(10$\bar{1}$0)-oriented wurtzite GaAs surface (P6$_{3}$mc, #186), t$_{film}$ = 13.9 Å
functional: PBEsol
theoretical direct band gap: 0.824 eV
lab value: bulk GaAs (zincblende, F-43m): band gap = 1.42 eV (300 K, spectroscopic ellipsometry)

TiO2 (Pnma), (010) surface, 5.7 Å film
functional: HSE03
valence band maximum below the vacuum level: 8.75 eV
lab value: TiO2 (anatase, I41/amd): ionisation energy = 7.3 eV (valence band maximum relative to vacuum)

Ti$_{4}$Ru$_{5}$Ni (P4/mmm, #123), Fe$_\text{Ru}$ (next to 4 Ni, 6 Ru and 4 Ti), Fe doping level: 20%
functional: PBEsol
average DOS within approximately ±0.4 eV of the Fermi level: 0.639 states/eV per atom
spin polarisation of the electronic states near the Fermi level: -30.82 %
total spin moment m$_{s}$ of the cell: 2.669 μ_B
maximum site-projected spin moment: 2.177 μ_B

Ga2PAs (R3m), Ge substituting for As (site 1 of 2), 1 in 8
functional: PBEsol
remark: doubtful: the moment doesn't fit the electron count, so bands are partly filled on this k-mesh
total spin moment m$_{s}$ of the cell: 0.522 μ_B
maximum site-projected spin moment: 0.084 μ_B

TiW$_{2}$CN$_{2}$ (P$\bar{6}$m2, #187), Mn$_\text{W}$, 1/8 substitution
functional: PBEsol
remark: doubtful
lattice parameter along the a axis: 2.850 Å
c-axis lattice parameter: 8.308 Å
average bond length at the dopant site (6 nearest neighbors): 2.126 Å
relative variation of the volume per atom: -1.823 %

ScGe$_{2}$SbTe$_{5}$ (P3m1, #156), neutral V$_\text{Sb}$, 36-atom cell, chemical potentials of the pure elements
functional: PET-OMat-S (machine-learned potential)
remark: doubtful: it includes the strain energy of another functional's geometry
formation energy E$_{f}$: 0.52 eV

TiTaAl$_{2}$ (Pmmm, #47), Mo$_\text{Ta}$, 1/8 substitution
functional: PBEsol
ΔE$_{sub}$: 0.14 eV

(11$\bar{2}$0)-oriented WZ InP surface, t$_{film}$ = 8.4 Å
functional: PBE
valence band maximum below the vacuum level: 5.39 eV
lab value: InP (phase not stated): ionisation energy = 5.69 eV (photothreshold)

BeGePAs (R3m, #160)
functional: LDA
average DOS within approximately ±0.4 eV of the Fermi level: 0.099 states/eV per atom

PtAu2Cu9 (P-3m1)
functional: EAM (force field)
G$_{VRH}$: 31.98 GPa
Young's modulus (Voigt–Reuss–Hill average): 86.72 GPa
elastic stiffness coefficient c$_{11}$: 163.0 GPa
elastic stiffness coefficient c$_{12}$: 76.42 GPa
elastic stiffness coefficient c$_{13}$: 60.83 GPa
elastic stiffness coefficient c$_{33}$: 179.8 GPa

Hf2Zr3N5 (C2/m), neutral N vacancy (site 3 of 3), 30-atom cell, from the pure elements
functional: PBE
remark: doubtful: it includes the strain energy of another functional's geometry
formation energy E$_{f}$: 3.35 eV

Ga$_{2}$Al$_{2}$PN$_{3}$ (I$\bar{4}$2m, #121)
functional: PW91
remark: doubtful
harmonic average of the effective mass of holes over crystal directions: 0.671 m_0

In3AlP2As2 (Pmm2), N substituting for P (next to 4 In), 1 in 8
functional: r2SCAN
lattice parameter along the a axis: 4.112 Å
lattice constant b: 8.250 Å
c-axis lattice parameter: 5.848 Å
average bond length at the dopant site (4 nearest neighbors): 2.230 Å
relative variation of the volume per atom: -2.934 %

rhombohedral KNbO$_{3}$, Sr$_\text{K}$, Sr doping level: 25%
functional: PBE
lattice parameter along the a axis: 5.704 Å
c-axis lattice parameter: 6.986 Å
average bond length at the dopant site (12 nearest neighbors): 2.811 Å
relative variation of the volume per atom: -2.108 %

ordered W$_{0.5}$Mo$_{0.5}$S$_{0.5}$Se$_{1.5}$ (P3m1, #156), neutral V$_\text{Se}$ (site 1 of 3), 24-atom cell, chemical potentials of the pure elements
functional: rev-vdW-DF2
formation energy E$_{f}$: 2.88 eV

InGa$_{3}$Al$_{2}$N$_{6}$ (Cm, #8)
functional: r2SCAN
lattice parameter along the a axis: 11.85 Å
lattice constant b: 3.208 Å
c-axis lattice parameter: 7.645 Å

half-Heusler LiCdP (F$\bar{4}$3m, #216)
functional: PBE
highest Gamma-point phonon wavenumber of the calculated cell: 316.9 cm⁻¹

ordered Al$_{0.5}$Ga$_{0.5}$Te$_{0.5}$Se$_{0.5}$, freestanding sheet
functional: vdW-DF2
remark: doubtful: it includes the strain energy of another functional's geometry
E$_{form}$: -0.50 eV atom⁻¹

ordered PbTe$_{0.5}$S$_{0.5}$ (P4/mmm, #123)
functional: PBEsol
density: 7.996 g/cc
mean nearest-neighbor separation: 3.098 Å
mean interatomic distance between sulfur and its 6 nearest neighbouring atoms: 3.100 Å
mean interatomic distance between tellurium and its 6 nearest neighbouring atoms: 3.100 Å

θ-Al2O3 (C2/m), (100) surface, 22.9 Å film
functional: HSE06@PBE
theoretical direct band gap: 6.427 eV
lab value: bulk Al2O3 (α, R-3c): band gap = 8.8 eV (direct)

WC-type TaC, neutral V$_\text{Ta}$, Ta-rich limit, 36-atom supercell
functional: PET-MAD-S 1.6 (machine-learned potential)
formation energy E$_{f}$: 3.81 eV

YRe2SiC (Cmcm)
functional: PBEsol
lattice parameter along the a axis: 3.914 Å
lattice constant b: 10.79 Å
c-axis lattice parameter: 7.230 Å
density: 10.91 g/cc
mean nearest-neighbor separation: 2.190 Å
mean interatomic distance between silicon and its 6 nearest neighbouring atoms: 2.468 Å

CdInGaO$_{4}$ (R3m, #160)
functional: MACE-MPA-0 (machine-learned potential)
mean atomic volume: 13.3 Å3/atom

InTe (R3m, #160), freestanding sheet, layer count 1
functional: HSE06@PBE
CBM depth below vacuum: 3.58 eV